vdW-DF-cx predicts that Tl2CdSnSe4 (I-42m, no. 121) has an atomic volume of 27 Å3/atom. As measured, LiGaS2 (Pna21) has a volume of 19.90 Å³/atom (diffraction). AM05 predicts that lithium gallium sulfide (Pna2_1, no. 33) has an atomic volume of 20 Å3/atom. Measurements on NiCl2 (R-3m) find a volume of 20.31 Å³/atom (diffraction). B3LYP predicts that CdCl2-type nickel dichloride (remark: it relaxed far from the starting structure) has an atomic volume of 31 Å3/atom. In the lab, LaCuOSe (P4/nmm) shows a volume of 18.19 Å³/atom (diffraction). B3LYP gives LaCuOSe (P4/nmm) an atomic volume of 19 Å3/atom. Experiment gives SmPd2Al3 (P6/mmm) a volume of 17.76 Å³/atom (diffraction). optB86b-vdW gives SmPd2Al3 (P6/mmm, no. 191) an atomic volume of 18 Å3/atom. As measured, Tl2SeO4 (Pnma) has a volume of 18.84 Å³/atom (291 K, diffraction). revPBE+D3 predicts that Tl2SeO4 (Pnma) (remark: D3 may have made this false) has an atomic volume of 21 Å3/atom. AM05 predicts that Heusler Rh2MnGe has an atomic volume of 13 Å3/atom. In experiments on In (I4/mmm), the volume is 26.14 Å³/atom (diffraction). r2SCAN, at 300 K with vibrations predicts that body-centered tetragonal indium has an atomic volume of 27 Å3/atom. In experiments on NaMnF3 (Pnma), the volume is 12.76 Å³/atom (diffraction). revPBE+D3 predicts that sodium manganese trifluoride (Pnma, no. 62) has an atomic volume of 13 Å3/atom. Experiment gives SeCl4 (C2/c) a volume of 27.18 Å³/atom (diffraction). MACE-MPA-0 (a learned potential that was trained on PBE), at its own relaxed structure and not DFT's gives SeCl4 (C2/c) an atomic volume of 34 Å3/atom. When Sr (Fm-3m) is measured, the volume is 56.32 Å³/atom (diffraction). vdW-DF-cx predicts that Sr (Fm-3m) has an atomic volume of 52 Å3/atom. In experiments on Th7Rh3 (P63mc), the volume is 27.40 Å³/atom (diffraction). vdW-DF-cx gives Th7Rh3 (P6_3mc, no. 186) an atomic volume of 26 Å3/atom.